Task: estimate the BLYP+D3 result for a sheet of AlPS4 (C2/m) (2 layers).
Answer: ionization energy 5.6 eV

Task: estimate the HSE06 result for Ga substituting for Al (site 1 of 2) in TiCoAl (P63/mmc) (1 in 12).
Answer: substitution energy 0.1 eV

Task: estimate the r2SCAN result for Ni substituting for Ca (NiCa) in CaAl2O4 (calcium monoaluminate) (#11) (substitution level 1/4).
Answer: net spin moment of the cell 2 μB and largest spin moment on one atom 1.657 μB

Task: estimate the r2SCAN result for Ag substituting for Ti (AgTi) (6-fold site) in Ti2Ni (#227) (substitution level 1/16).
Answer: lattice constant a 11.25 Å, mean distance from the doped site to its 6 nearest neighbours 2.557 Å and change in volume per atom 0.176 %

Task: estimate the r2SCAN+D3(BJ) result for Ca2SCl2 (R-3m).
Answer: calculated widest gap near the Fermi level 4.151 eV and calculated gap between filled and empty levels 4.151 eV

Task: estimate the r2SCAN result for Ge substituting for As (GeAs) (site 1 of 4) in Ga8As5Sb3 (#25) (substitution level 1/10).
Answer: substitution energy 1.1 eV

Q: What does mBEEF give for Sb substituting for As (SbAs) in HfTiAsP (#164) (substitution level 1/8) (remark: doubtful: it includes the strain energy of another functional's geometry)?
A: The substitution energy is 1.0 eV.

Q: What does r2SCAN give for W substituting for Sc (WSc) in ScRhAu2 (#123) (substitution level 1/8)?
A: The substitution energy is 5.1 eV.

Q: What does MACE-MPA-0 (machine-learned potential) give for Zr2Pt2Te3Se5 (#6) (remark: doubtful: it includes the strain energy of another functional's geometry)?
A: The formation energy is -0.8 eV per atom.

Q: What does TPSS give for Mg3Cd3S4Te2 (#156)?
A: The calculated widest gap near the Fermi level is 0.237 eV and the calculated gap between filled and empty levels is 0.237 eV.

Task: estimate the r2SCAN result for HfZrRuRh (#216).
Answer: volume 17 Å³ per atom

Q: What does HSE06 give for Pd substituting for Cr (PdCr) (6-fold site) in C14 TiCr2 (#194) (substitution level 1/24)?
A: The density of states within about 0.4 eV of the Fermi level is 0.467 states/eV per atom.

Task: estimate the r2SCAN result for PuRu2Si2 (I4/mmm).
Answer: magnetic moment 1.1 μB per atom

Q: What does r2SCAN give for CaMgNi2In4(010) surface (#38) (10.5 Å thick layer) (remark: doubtful)?
A: The density of states within about 0.2 eV of the Fermi level is 0.500 states/eV per atom.

Q: What does PBEsol give for Sn substituting for Bi (SnBi) (site 2 of 4) in La4Ni3Bi8 (#115) (substitution level 1/16)?
A: The density of states within about 0.4 eV of the Fermi level is 0.702 states/eV per atom.

Q: What does PET-OMAD-S (machine-learned potential) give for TaAsTe (#71)?
A: The volume is 21 Å³ per atom.

Q: What does r2SCAN give for a neutral vacancy on the Ta sublattice (VTa) in TaAu5 (#123) (calculated in a cell of 24 atoms)?
A: The mean outward shift of the defect site's first shell of neighbours is -0.055 Å and the largest shift of a host atom is 0.085 Å.

Task: estimate the PBEsol result for Cu substituting for Ni (CuNi) (6-fold site) in MnNi5Se8 (#119) (substitution level 1/10).
Answer: lattice constant a 6.984 Å, lattice constant c 9.874 Å, mean distance from the doped site to its 6 nearest neighbours 2.456 Å and change in volume per atom 0.995 %

Q: What does HISS give for a sheet of Hf3Te2 (#139) (3-layer)?
A: The calculated band gap is 0.0 eV.

Q: What does r2SCAN+rVV10 give for Al substituting for Si (AlSi) in CuSiO3 (copper(II) metasilicate) (#51) (25% Al doping) (remark: not the ground state)?
A: The net spin moment of the cell is 3 μB and the largest spin moment on one atom is 0.568 μB.

Task: estimate the HSE06 result for Ag2GaAl6(100) surface (#12) (16.9 Å thick layer).
Answer: calculated band gap 0.0 eV

Task: estimate the PBEsol result for GdRu4Sn6 (#121).
Answer: lattice constant a 6.830 Å and lattice constant c 9.765 Å
Experimentally, it has a = 6.852 Å (X-ray diffraction).

Task: estimate the DSH result for Ta substituting for U (TaU) in Ba3UAgS6 (#167) (substitution level 1/4) (remark: doubtful: the k-points may have missed a band edge, or a crossing of bands).
Answer: calculated widest gap near the Fermi level 2.921 eV and calculated gap between filled and empty levels 2.921 eV

Task: estimate the r2SCAN result for In4Ga3BP8 (#3).
Answer: calculated widest gap near the Fermi level 1.109 eV and calculated gap between filled and empty levels 1.109 eV

Task: estimate the r2SCAN+SOC result for Sc2SbS(11-20) surface (#160) (7.4 Å thick layer).
Answer: density of states within about 0.2 eV of the Fermi level 0.361 states/eV per atom

Task: estimate the r2SCAN result for a neutral Al-on-Ga antisite (AlGa) (site 1 of 2) in InGa3Al2P6 (#21) (24-atom host supercell, chemical potentials taken from the elemental phases).
Answer: formation energy -0.5 eV

Task: estimate the r2SCAN result for GaAlAsSb (#26).
Answer: volume 26 Å³ per atom

Task: estimate the r2SCAN+D3(BJ) result for a sheet of HfSn2PtSe8 (#8) (2-layer).
Answer: ionization energy 6.0 eV

Q: What does MS-PBEl give for OsSbTe (P21/c)?
A: The calculated band gap is 0.9 eV.

Q: What does r2SCAN give for Ni substituting for Cu (site 3 of 4) in Ag2Cu4Al (R3m) (25% Ni) (remark: doubtful)?
A: The net spin moment of the cell is 0.474 μB and the largest spin moment on one atom is 0.489 μB.

Q: What does r2SCAN give for Te substituting for Sb (TeSb) (site 3 of 3) in Ga3PSb2 (#25) (substitution level 1/8)?
A: The calculated widest gap near the Fermi level is 0.316 eV and the calculated gap between filled and empty levels is 0.000 eV.

Task: estimate the r2SCAN result for CsRbPdSe2(010) surface (#44) (19.0 Å thick layer).
Answer: electron affinity 3.5 eV